1. trigonal Zr2Mo3C3Sn2 (space group P3m1): rev-vdW-DF2 E_form 0.5 eV/atom
2. Zn5S4Te (space group I-4m2), -1.5% biaxial strain in the (001) plane: SevenNet-l3i5 (machine-learned potential) E_strained − E_unstrained 2.162 meV atom⁻¹, average in-plane stress (σxx + σyy)/2 (tensile > 0) -1.068 GPa
3. rhombohedral TiAlO3 (space group R3c): DFT-PBEsol cell volume per atom 9 Å^3/atom
4. tetragonal Ru3Rh2Al5 (space group P4/mmm), +2% biaxial strain in the (100) plane: DFT-PBEsol E_strained − E_unstrained 12.10 meV atom⁻¹, average in-plane stress (σxx + σyy)/2 (tensile > 0) 7.217 GPa
5. InGaO3 (space group R3c), -1.5% biaxial strain in the (0001) plane: DFT-PBEsol cell volume per atom 11 Å^3/atom; vs lab value: unstrained InGaO3 (P63/mmc): volume 11.42 Å³/atom (diffraction)
6. monoclinic Pb8S3Se5 (space group C2/m): DFT-r2SCAN cell volume per atom 28 Å^3/atom
7. PX-phase lead titanate: DFT-PBE cell volume per atom 15 Å^3/atom; vs lab value: volume 14.65 Å³/atom (293 K, diffraction)
8. rhombohedral Al4C2Sn (space group R3m): DFT-PBE E_form 0.1 eV/atom
9. CsCl-type MgPd (space group Pm-3m), +2% uniaxial strain along [001]: AM05 electronic density of states near the Fermi level (within about 0.2 eV) 0.401 states/eV per atom, average Fermi velocity 6.515 10⁵ m/s, stress along the uniaxial loading direction (positive for tension) -0.481 GPa
10. CdHgBe2S4 (space group P3m1), -0.75% uniaxial strain along [0001]: DFT-PBEsol E_strained − E_unstrained 0.447 meV atom⁻¹, stress along the uniaxial loading direction (positive for tension) -0.987 GPa
11. trigonal LaInTe3 (space group P3m1): B3PW91 calculated smallest direct gap 1.460 eV
12. trigonal In3ScAl2N6 (space group P31m): HSEsol calculated band gap 2.2 eV
13. monoclinic Na3F2Cl (space group C2/m): DFT-r2SCAN (remark: doubtful) hole effective mass (harmonic mean over directions) 4.691 m0
14. tetragonal RbLaTi2O6 (space group P4/mmm): DFT-PBE (remark: without LO-TO splitting) ω_max(Γ) 686 cm^-1
15. magnesium oxide, -1.5% uniaxial strain along [110]: DFT-PBE conduction-band effective mass 0.34 m0
16. AlB2-type MgB2 (space group P6/mmm), at 3 GPa: PW91 cell volume per atom 9 Å^3/atom; vs lab value: MgB2 (P6/mmm) at ambient pressure: volume 9.68 Å³/atom (diffraction)
17. tetragonal Sr2ZrTiO6 (space group I4/m): DFT-PBE cell volume per atom 13 Å^3/atom
18. trigonal NbW2MoS8 (space group P3m1), -1.5% biaxial strain in the (0001) plane: rev-vdW-DF2 electronic density of states near the Fermi level (within about 0.4 eV) 0.209 states/eV per atom, E_strained − E_unstrained 7.444 meV atom⁻¹, average in-plane stress (σxx + σyy)/2 (tensile > 0) -4.293 GPa
19. CaSn3O4, atomically thin sheet: HSE06@PBE calculated smallest direct gap 2.682 eV
20. orthorhombic Rb2SrSnIBr5 (space group Pmmm), at 2 GPa: DFT-PBEsol calculated smallest direct gap 0.795 eV
21. TlGaSSe, atomically thin sheet: DFT-HSE06 (remark: doubtful) E_vac − E_CBM 5.1 eV
22. Ta2GeSi3 (space group Amm2): DFT-PBEsol lattice parameter a 4.645 angstrom, lattice parameter b 4.646 angstrom, lattice parameter c 8.221 angstrom, volumetric mass density 9.711 g cm⁻³, average distance from each atom to its closest neighbor 2.686 angstrom
23. rhombohedral TlAlPAs (space group R3m): PBEsol+D3 θD^el 265.7 K
24. CrPS4 (space group C2/m), spins ferromagnetic: rev-vdW-DF2 largest atomic spin magnetic moment 2.773 μ_B; vs lab value: CrPS4 (C2/m): ordered moment 2.8 μB (for Cr, 3 K, neutron powder diffraction)
25. tetragonal vanadium oxytrifluoride (space group P-421m): HSEsol calculated band gap 5.1 eV
26. Sr3HfTi2O9 (space group P-3m1), +3% biaxial strain in the (0001) plane: DFT-PBEsol lattice parameter a 5.767 angstrom, lattice parameter c 6.733 angstrom, volumetric mass density 5.832 g cm⁻³, average distance from each atom to its closest neighbor 2.140 angstrom, shortest Ti nearest-neighbour distance 1.966 angstrom, longest Ti–neighbour distance in the first coordination sphere 1.992 angstrom
27. hexagonal CuNi3In2 (space group P-6m2), +0.5% biaxial strain in the (0001) plane: DFT-PBEsol electronic density of states near the Fermi level (within about 0.2 eV) 0.488 states/eV per atom, E_strained − E_unstrained 0.334 meV atom⁻¹
28. spinel sodium molybdate, -1% uniaxial strain along [001]: rev-vdW-DF2 hole effective mass (harmonic mean over directions) 6.806 m0
29. half-Heusler NiTiSb: PET-OMat-S (machine-learned potential) cell volume per atom 18 Å^3/atom; vs lab value: volume 16.87 Å³/atom (diffraction)
30. monoclinic Ga4S3Te3 (space group C2/m): DFT (LDA) electronic density of states near the Fermi level (within about 0.2 eV) 0.282 states/eV per atom
31. orthorhombic AuFeOS (space group Cmme): DFT-PBE cell volume per atom 16 Å^3/atom
32. rhombohedral Al4NPAs2 (space group R3m): optB88-vdW calculated band gap 0.0 eV